O2-LCO, (11$\bar{2}$0) surface plane, 5.6 Å film by MACE-MPA-0 (machine-learned potential) → surface energy γ 1.31 J/m2
ordered W$_{0.5}$Mo$_{0.5}$Te$_2$ (C2/m, monoclinic) by optB88-vdW → V/N 27.2 Å³ per atom
ordered Hf$_{0.25}$Ti$_{0.75}$ (P6$_3$/mmc, hexagonal), (0001) surface plane, 4.7 Å film by r²SCAN → electron work function 4.03 eV
PtTe2 (P-3m1), (10-10) surface, 7.0 Å film by GGA-PBEsol → electron work function 4.87 eV [measured: PtTe2 (1T, P-3m1): work function 4.65 eV (single crystal, (001) face, ultraviolet photoelectron spectroscopy)]
B2 CoFe (Pm-3m), (110) surface, 16.1 Å film by MACE-MPA-0 (machine-learned potential) → surface energy γ 2.43 J/m2
bismuth oxysulfide (Bi$_2$O$_2$S) (I4/mmm, tetragonal) by GGA-PBEsol → heat of formation -1.03 eV atom⁻¹
Si2As3PO14 (P1) by r²SCAN → calculated E$_g$ 3.48 eV
copper(I) sulfate (Cu$_2$SO$_4$) (Fddd, orthorhombic) by PBE0+D3(BJ)-ATM → calculated smallest direct gap 3.829 eV
ordered YbSe$_{0.75}$S$_{0.25}$ (Pm$\bar{3}$m, cubic) by PET-OMat-S (machine-learned potential) → incompressibility 88 GPa
zirconium ditelluride (ZrTe$_2$) (P$\bar{3}$m1, trigonal), nanosheet, 1 layer by LDA → density of states N(E) averaged over approximately E$_F$ ± 0.2 eV 0.345 states/eV per atom
MoN (I4/mmm), (110) surface, 4.0 Å film by GGA-PBEsol (remark: doubtful: it includes the strain energy of another functional's geometry) → surface energy γ 1.69 J/m2
Al2SeS, Bi substituting for S in a sheet, 1 in 8 by r²SCAN (remark: doubtful) → valence band maximum below the vacuum level 5.70 eV